Formula	Symmetry	Method	Mean atomic volume [A^3/atom]	lab value
Al2Se3	R-3c	r2SCAN	20.5	Al2Se3 (Cc): volume 24.63 Å³/atom (diffraction)